Calculated properties

Crystal & Symmetry & Case & Method & Remark & Result & experiment \\
\hline
monoclinic ordered Hf₀.₅Ti₀.₅NbO₄ & #6 & -2.4% [100] uniaxial strain & DFT (LDA) & - & N(E) within ~0.4 eV of E_F 0.452 states/eV per atom & - \\
trigonal CdBa₃Sb₂O₉ & #164 & - & DFT-PBE & - & atomic volume 15 Å³ per atom & - \\
L12 MnPt₃ & - & - & DFT-PBE & - & magnetization M 1.1 μ_B/atom & saturation moment per atom = 1.03 μB (Cu3Au type, 77 K) \\
monoclinic Si₂CO₆ & #5 & +2.4% [010] uniaxial strain & DFT (LDA) & - & lattice parameter a 7.449 Å; length of lattice vector b 4.917 Å; unit cell dimension c 4.995 Å; ρ_calc 2.982 g cm⁻³; mean nearest-neighbour (NN) spacing 1.481 Å; min. Si–1NN distance 1.607 Å & - \\
monoclinic AlHg₆Eu₂ & #12 & - & PBE+U & - & magnetization M 1.6 μ_B/atom & - \\
monoclinic VW₃GeSi₇ & #8 & - & PET-OMat-S (machine-learned potential) & - & enthalpy of formation -0.3 eV per atom & - \\
tetragonal GaBaLiP₂ & #119 & -1% [001] uniaxial strain & GLLB-SC & - & directional harmonic mean hole mass ⟨1/m_h*⟩⁻¹ 0.321 mₑ & - \\
monoclinic Ga₂Pb₂Te₅ & #8 & - & DFT-PBEsol & - & atomic volume 32 Å³ per atom & - \\
trigonal PbSi₅C₆ & #156 & - & PET-MAD-S 1.6 (machine-learned potential) & - & enthalpy of formation 0.1 eV per atom & - \\
monoclinic PdIr₃GeSi₃ & #6 & - & DFT-r2SCAN & - & enthalpy of formation -0.6 eV per atom & - \\
tetragonal ZrO₂ & #137 & - & GW (G0W0 from PBE) & - & computed E_g 5.5 eV & band gap = 5.8 eV (tetragonal) \\
CuIn5Te8 & C2 & - & PET-OMat-S+D3(BJ) (machine-learned potential) & - & enthalpy of formation -0.3 eV per atom & - \\
orthorhombic SnTiCa₂O₆ & #25 & - & DFT-r2SCAN & doubtful: the cell is unstable against strain in DFT & K_0 146 GPa & - \\
rhombohedral AlBiScLaO₆ & #146 & - & DFT-PBE & - & atomic volume 13 Å³ per atom & - \\
α-Sn & Fd-3m & - & PET-OMAD-S (machine-learned potential) & without LO-TO splitting & top zone-centre optical mode 183 cm⁻¹ & Sn (diamond cubic (alpha-Sn), Fd-3m): highest zone-centre phonon = 198 cm⁻¹ (film, 300 K, Raman spectroscopy) \\
Cs3RbF4 & Cmmm & - & DFT-PBE & - & modulus of rigidity (Hill average) 10.22 GPa; VRH Young's modulus 26.47 GPa & - \\
Sn2TiGeS4Se4 & C2 & on the lattice of Sn2SiGeS4Se4 & DFT-r2SCAN & - & directional harmonic mean hole mass ⟨1/m_h*⟩⁻¹ 0.803 mₑ & - \\
trigonal TiPI & #156 & - & PBE+D3(BJ) & without LO-TO splitting & top zone-centre optical mode 357 cm⁻¹ & - \\
Li2SnWSe6 & R3 & - & PET-OMat-S (machine-learned potential) & - & atomic volume 26 Å³ per atom & - \\
monoclinic Ti₂TaHf₃N₆ & #12 & biaxially strained by -4.5% in the (001) plane & DFT-PBEsol & - & atomic volume 10 Å³ per atom & - \\
FeCrBr₆ & - & 2D form, ε_biax = -0.8% in plane & revPBE & not the ground state & magnetization M 1.0 μ_B/atom & - \\
tetragonal SnMgO₂ & #129 & - & vdW-DF-cx & - & computed E_g 1.7 eV & - \\
orthorhombic ordered In₀.₅Al₀.₅N & #31 & (001) in-plane biaxial strain of +3%, no out-of-plane cell relaxation & DFT-PBE & - & directional harmonic mean hole mass ⟨1/m_h*⟩⁻¹ 0.363 mₑ; strain energy 26.06 meV/atom; ⟨σ_∥⟩ (tension positive) 10.12 GPa & - \\
hexagonal SiO₂ & #180 & shear strain of +0.75% between the [11̄00] and [112̄0] directions & HSE06@PBE & - & computed minimum direct energy gap 7.683 eV & unstrained SiO2 (P42/mnm): optical gap = 8.75 eV (single crystal, 290 K, optical absorption threshold) \\